{"formula": "Ti2Fe2Rh2AlGa", "sg": "P-4m2", "xc": "DFT (PBEsol)", "formation energy [eV per atom]": -0.74}
{"formula": "ordered Cd0.5Zn0.25Hg0.25Te", "sg": "Pmm2, #25", "xc": "r2SCAN meta-GGA", "formation energy [eV per atom]": -0.46}
{"formula": "H-type La2Si2O7", "sg": "P-1, #2", "case": "+1.6% axial strain in the [010] direction", "xc": "SCAN", "calculated band gap [eV]": 5.44}
{"formula": "SrInAlSe4", "sg": "P4/nbm, #125", "xc": "MACE-MPA-0 (machine-learned potential)", "elastic constant C44 [GPa]": 13.18, "Poisson's ratio (Hill average)": 0.264, "longitudinal speed of sound in a polycrystal [km/s]": 3.353, "transverse speed of sound in a polycrystal [km/s]": 1.899, "elastic Debye temperature [K]": 202.9}
{"formula": "Cs4RbAuO2S", "sg": "P4/mmm", "xc": "RS-DDH", "calculated smallest direct gap [eV]": 3.375}
{"formula": "NpNi2Si2", "sg": "I4/mmm", "case": "+1.5% biaxial strain in the (110) plane", "xc": "PBEsol+SOC", "largest spin moment on one atom [μB]": 3.027, "largest orbital moment on one atom, in size [μB]": 3.210}
{"formula": "K2BaIrO4", "sg": "I-4m2", "case": "-1% biaxial strain in the (001) plane", "xc": "HSE06 hybrid DFT", "net magnetic moment [μB per atom]": 0.00}
{"formula": "Yb2O2Se", "sg": "P-3m1, #164", "case": "at a pressure of 3 GPa", "xc": "DFT (PBEsol)", "volume [Å³ per atom]": 15.5, "experiment": "Yb2O2Se (P-3m1) at ambient pressure: volume 16.41 Å³/atom (diffraction)"}
{"formula": "Na2SnBrI3", "sg": "I4mm, #107", "xc": "GW (G₀W₀@r²SCAN)", "calculated smallest direct gap [eV]": 1.845}
{"formula": "Ir3Co4Rh", "sg": "P4mm, #99", "case": "at a pressure of 4.5 GPa", "xc": "r2SCAN meta-GGA", "density of states within about 0.2 eV of the Fermi level [states/eV per atom]": 1.039, "spin polarisation near the Fermi level [%]": -33.85, "largest spin moment on one atom [μB]": 2.010}
{"formula": "In5MnPt6", "sg": "Immm", "xc": "SevenNet-0 (machine-learned potential)", "remark": "doubtful: it relaxed to a cell whose proportions differ from the given one's by over 8%; without LO-TO splitting", "highest zone-center phonon frequency [cm⁻¹]": 162}
{"formula": "Nb4Cu3Rh", "sg": "Pmmm", "xc": "r²SCAN+rVV10", "calculated band gap [eV]": 0.00}